Computed values

formula & symmetry & system & lab value & method & remark & result \\
\hline
Li$_2$TaSbO$_6$ & R-3, rhombohedral & - & - & SevenNet-l3i5 (machine-learned potential) & - & formation energy -2.18 eV per atom \\
In$_4$Ga$_2$Sb$_3$As$_3$ & P-4m2, tetragonal & uniaxially strained by +1% along [110] & - & PET-OMAD-S (machine-learned potential) & - & energy relative to the unstrained cell 0.374 meV/atom; uniaxial stress, positive in tension 0.419 GPa \\
NiCdGa$_4$Bi$_4$ & C222, orthorhombic & pressure: 4.5 GPa & - & r2SCAN & - & density of states within about 0.2 eV of the Fermi level 0.438 states/eV per atom \\
ordered Sn$_{0.5}$Ge$_{0.5}$O$_2$ & Cmmm, orthorhombic & -2% (001) biaxial strain & - & PBEsol & doubtful & mean electronic relative permittivity 4.546 \\
Pb$_4$SnS$_2$Te$_3$ & C2/m, monoclinic & -0.5% (001) biaxial strain & - & PBEsol & - & lattice constant a 13.76 Å; lattice constant b 6.205 Å; lattice constant c 9.783 Å; density 7.806 g/cm³; mean distance to the nearest neighbour 2.980 Å; shortest distance from Te to its first shell of neighbours 3.102 Å \\
In$_3$Ga$_2$P$_2$As$_3$ & R3m, rhombohedral & - & - & r2SCAN & - & formation energy -0.40 eV per atom \\
MgGdSn & Pnma, orthorhombic & - & - & PBE+U & - & largest spin moment on one atom 7.060 μB \\
chalcopyrite CdGeAs$_2$ & I-42d, tetragonal & +0.75% (001) biaxial strain & unstrained CdGeAs2 (I-42d): highest zone-centre phonon 273.7 cm⁻¹ (room-temperature micro-Raman) & PBEsol & without LO-TO splitting & highest zone-center phonon frequency 260 cm⁻¹ \\